DFT results

When Bi2ZnBa2 (Ibam) is calculated with a learned potential, at 300 K with vibrations, on a structure that the potential relaxed and DFT didn't, the finite-temperature volume V at 300 K (MLIP, vibrations included) is 37.14 Å3/atom. Experiment gives it a volume of 36.96 Å³/atom (200 K, diffraction).